Relaxed structures from a DFT study of interstitial Al in InSb (F-43m)

They can include metastable forms and reference structures, such as a clean host or a free molecule. Learned potentials proposed many of the starting structures, and made any amorphous part.

A periodic cell (AlIn27Sb27, charge +1), relaxed in r2SCAN+rVV10:
55
Lattice="9.7811 0 -9.7811 0 9.7811 -9.7811 9.7811 9.7811 0" pbc="T T T"
Sb 11.386 11.437 -17.917
Sb 14.689 14.675 -17.895
Sb 17.924 17.949 -17.931
In 9.774 6.541 -16.309
In 6.517 9.781 -16.295
In 13.013 9.805 -16.297
Sb 11.398 8.16 -14.668
Sb 8.123 11.437 -14.669
Sb 14.662 11.43 -14.654
Al 14.642 14.616 -14.689
Sb 17.898 14.671 -14.694
Sb 14.651 17.918 -14.666
Sb 11.433 14.684 -14.637
In 9.752 9.789 -13.08
In 9.764 3.287 -13.024
In 13.027 6.549 -13.023
In 6.58 6.583 -12.955
In 3.239 9.78 -13.017
In 16.305 9.794 -13.003
In 9.77 16.319 -13.01
In 12.924 12.925 -12.911
Sb 11.405 4.914 -11.396
Sb 8.172 8.213 -11.368
Sb 14.663 8.164 -11.392
Sb 4.861 11.434 -11.405
Sb 17.917 11.447 -11.393
Sb 8.128 14.678 -11.415
Sb 14.627 14.679 -11.41
Sb 11.384 17.954 -11.386
Sb 11.309 11.333 -11.313
In 9.761 0.035 -9.767
In 6.51 3.29 -9.763
In 13.026 3.277 -9.751
In 3.229 6.55 -9.757
In 9.769 6.516 -9.772
In 16.309 6.536 -9.778
In 6.458 9.786 -9.786
In 9.776 13.101 -9.764
In 13.086 9.81 -9.745
Sb 11.341 8.248 -8.192
Sb 8.236 11.324 -8.232
Sb 8.141 4.921 -8.13
Sb 4.87 8.167 -8.13
Sb 14.676 11.446 -8.114
Sb 11.417 14.684 -8.12
In 12.938 6.617 -6.615
In 6.627 12.908 -6.621
In 3.269 3.287 -6.483
In 9.776 3.287 -6.498
In 6.514 6.55 -6.505
In 9.788 9.803 -6.44
Sb 4.886 4.932 -4.868
Sb 8.139 8.164 -4.861
Sb 11.419 11.446 -4.856
In 6.492 3.27 -3.254
